Calculated properties

zinc-blende GaP in F-43m, (110) surface, t_film = 15.6 Å by PBE0@PBE -> calculated smallest direct gap 3.133 eV; vs lab value: bulk GaP (F-43m): smallest direct gap = 2.76 eV (E0 transition)
BN in P-6m2, nanosheet, 2 layers thick by rev-vdW-DF2 -> calculated smallest direct gap 4.555 eV; vs lab value: BN (hexagonal (layered), P63/mmc): smallest direct gap = 6.42 eV (film, 300 K, photocurrent excitation spectroscopy)
SiO2 in Cc, (010) surface, t_film = 13.1 Å by HSE06@PBE -> calculated smallest direct gap 3.568 eV; vs lab value: bulk SiO2 (P42/mnm): optical gap = 8.75 eV (single crystal, 290 K, optical absorption threshold)
SnSi2Ge3 in P3m1, (11-20) surface, film thickness: 6.0 Å, termination: H by HSE -> calculated smallest direct gap 2.077 eV
BaSeS in Cc, (010) surface, 9.9 Å film by HSE06@PBE -> calculated smallest direct gap 2.250 eV
HfZrO4 in P21/c, (001) surface, t_film = 5.4 Å by GGA-PBEsol -> calculated smallest direct gap 3.517 eV
Sn2Ge2SSe3 in Pm, nanosheet, 2 layers thick by LDA -> calculated smallest direct gap 0.857 eV
Cs3BrI2 in Cmmm, (100) surface, t_film = 9.4 Å by PBE0@PBE -> calculated smallest direct gap 4.939 eV
Sb2S3 in R-3m, nanosheet, 2 layers thick by r2SCAN+D3(BJ) -> calculated smallest direct gap 0.634 eV; vs lab value: bulk Sb2S3 (Pnma): smallest direct gap = 1.72 eV (single crystal, optical absorption)
Ru2GeSi in P21 by GGA-PBEsol (remark: doubtful: the gap is so narrow that the bands may be crossed or inverted) -> calculated smallest direct gap 0.274 eV; vs lab value: RuSi0.5Ge0.5 (alloy, P213): band gap = 0.2 eV (electrical transport)
LiAgF4 in P21/c, (001) surface, 12.1 Å film by HSE06@PBE -> calculated smallest direct gap 2.693 eV
Al3PAs2 in P3m1, (11-20) surface, t_film = 6.0 Å by HSE -> calculated smallest direct gap 1.090 eV
Al2NP in P3m1, (11-20) surface, t_film = 6.9 Å by PBE+D3(BJ) -> calculated smallest direct gap 1.609 eV
CdZnS2 in P63mc, (10-10) surface, t_film = 6.9 Å by GGA-PBE -> calculated smallest direct gap 1.476 eV
α-GeSe, nanosheet, layer number N = 1 by SCAN -> calculated smallest direct gap 1.247 eV; vs lab value: GeSe (Pnma): smallest direct gap = 1.52 eV (nanostructure, 4 layers, diffuse reflectance)
CdHgSe2 in P3m1 by HSE -> calculated smallest direct gap 0.510 eV
YScInN3 in C2/m, (100) surface, 9.8 Å film by r²SCAN -> calculated smallest direct gap 1.088 eV
YN, (001) thin film, ≈15-Å-thick layer by PBE0@PBE -> calculated smallest direct gap 1.855 eV
HfOS in P213 by HSE06@PBE -> calculated smallest direct gap 4.872 eV
SnSi5 in I-4m2, (100) surface, film thickness: 7.9 Å, termination: H by rSCAN -> calculated smallest direct gap 1.038 eV
Sn2S3Se in Pmc21, nanosheet, layer number N = 1 by PBE0@PBE -> calculated smallest direct gap 2.585 eV
InGaAlSb3 in Imm2, (010) surface, t_film = 8.9 Å by HSE06@PBE -> calculated smallest direct gap 1.143 eV
zinc-blende AlP in F-43m, (110) surface, 11.7 Å film by HSE06@PBE -> calculated smallest direct gap 2.497 eV; vs lab value: bulk AlP (zincblende, F-43m): smallest direct gap = 3.62 eV (298 K)
CuTe2I in P21/c by HSE -> calculated smallest direct gap 1.642 eV; vs lab value: optical gap = 1.2 eV (single crystal, 298 K, spectral reflectance)